First-principles data

YCoIn2 in Cmcm by DFT-r2SCAN => cell volume per atom 20.5 A^3/atom
Zr₂Co in #139 by PET-OMat-S (machine-learned potential) => cell volume per atom 18.3 A^3/atom [lab value: Zr2Co (I4/mcm): volume 18.62 Å³/atom (diffraction)]